Computed values

AlBN2 [P3m1, #156] by HSE06 -> calculated bandgap energy 5.52 eV
zirconium tungsten antimonide (Zr3W3Sb2) [R32, #155] by PBE -> calculated bandgap energy 0.00 eV
MoSe2, sheet, -2.4% uniaxial strain in its plane, at right angles to a shortest lattice vector by HSE03 -> calculated bandgap energy 1.93 eV
wurtzite cadmium telluride [P6_3mc, #186] by GW (G0W0@PBE) -> calculated bandgap energy 1.28 eV [measured: CdTe (P63mc): band gap = 1.47 eV (film, UV-Vis absorption)]